Simulation summary

[DFT (PBEsol)] ZnGeAs2 in P-4m2 (remark: without LO-TO splitting): ω_max(Γ) = 276 cm-1 [experimental value: ZnGeAs2 (I-42d): highest zone-centre phonon 276 cm⁻¹ (room-temperature micro-Raman)]
[WC] LiYPdSn in F-43m (remark: doubtful): electron effective mass = 0.67 m_e
[r2SCAN meta-GGA] Ba2Te2Se3S in Fmm2: E_f = -1.21 eV atom⁻¹
[r2SCAN+rVV10] AlB4N5 in R3m, -0.5% biaxial strain in the (0001) plane: calculated band-gap energy = 3.33 eV
[DFT (PBEsol)] face-centered tetragonal In, +1.6% uniaxial strain along [110]: density of electronic states g(E) within roughly 0.2 eV on either side of the Fermi level = 0.420 states/eV per atom, avg. Fermi velocity vF = 15.79 10⁵ m/s, direction-averaged Drude plasma frequency = 10.46 eV, mean ρ0 × λ over crystal directions = 7.402 10⁻¹⁶ Ω m², strain energy per atom = 1.016 meV per atom, axial stress under uniaxial loading (tensile positive) = 0.563 GPa [experimental value: unstrained In (I4/mmm): plasma energy 10.9 eV (unrestricted Drude plus two-Lorentz fit)]
[PBEsol+DMFT] Ti2CuPd5 in I4/mmm, -2.4% biaxial strain in the (001) plane: long-time d-shell moment in the paramagnet (maximum over sites) = 0.494 μ_B, maximum short-time (τ = 0) d-shell moment = 1.653 μ_B, quasiparticle mass enhancement = 1.381
[PBE0] CaSn2Br6 in R-3m, on the lattice of CaPb2Br6: calculated band-gap energy = 3.43 eV
[DFT-LDA] Sc2BiSb5S12 in P1: mean atomic volume = 24.5 Å^3/atom
[optPBE-vdW] MnSnTaS6 in P3m1: E_f = -0.76 eV atom⁻¹
[rev-vdW-DF2+SOC] K2HfRuO6 in Fm-3m: magnetic moment = 0.00 μB per atom
[HSE06 hybrid DFT] Rb2Ga2SiGe in P-6m2, +2% biaxial strain in the (0001) plane: out-of-plane strain ε⊥ for the (0001) orientation = -0.367 %
[MACE-MPA-0 (machine-learned potential)] Hf3GeC in Cmcm: lowest optical phonon frequency at Γ (imaginary shown as negative) = 79.67 cm-1
[PET-OMAD-S (machine-learned potential)] Cd3MgSeTe3 in R3m: Voigt–Reuss–Hill shear modulus = 13.41 GPa, E_Hill = 36.28 GPa, elastic modulus C11 = 62.65 GPa, elastic modulus C12 = 31.40 GPa, elastic modulus C13 = 28.85 GPa, elastic modulus C33 = 66.13 GPa
[DFT-LDA] AlB3P2Sb2 in Cmm2, at 3 GPa (remark: without LO-TO splitting): ω_max(Γ) = 651 cm-1
[r2SCAN meta-GGA] AgAlSe2 in P-4m2 (remark: doubtful: two programs disagree under PBEsol): directionally averaged lattice thermal conductivity κL at 300 K = 1.677 W m-1 K-1, lattice contribution to the thermal conductivity normal to the c axis at 300 K = 2.022 W m-1 K-1, average lattice thermal conductivity of the isotopically pure crystal at 300 K = 1.686 W m-1 K-1
[DFT (PBEsol)] Ba2Au in Cmce: E_f = -0.47 eV atom⁻¹
[rVV10] TiSn2S6 in C2/m: mean atomic volume = 22.5 Å^3/atom
[DFT (PBEsol)] LaGa3 in Pmmn: intrinsic resistivity at 300 K = 27.0 uOhm cm
[MACE-MPA-0 (machine-learned potential)] LiGeP2 in I-42d: mean atomic volume = 21.3 Å^3/atom
[r2SCAN meta-GGA] MgZnSeS in Cc: ω_max(Γ) of the simulation cell = 345.4 cm-1, ΔE_mix vs. I-42d MgZnSe2 and I-42d MgZnS2 = 4.395 meV per atom
[r2SCAN meta-GGA] Cs3RbCu2As2 in Pm: electron effective mass = 0.43 m_e
[PET-MAD-S 1.6 (machine-learned potential)] Ga2AlBP4 in P3m1, +3% biaxial strain in the (10-10) plane (remark: without LO-TO splitting): ω_max(Γ) = 656 cm-1
[DFT (PBEsol)] NaSe in P-1 (remark: doubtful: two programs disagree under PBEsol): ε(0) = 11.5
[HSE06 hybrid DFT] Li2Nb2Se3O in P3m1: mean atomic volume = 15.7 Å^3/atom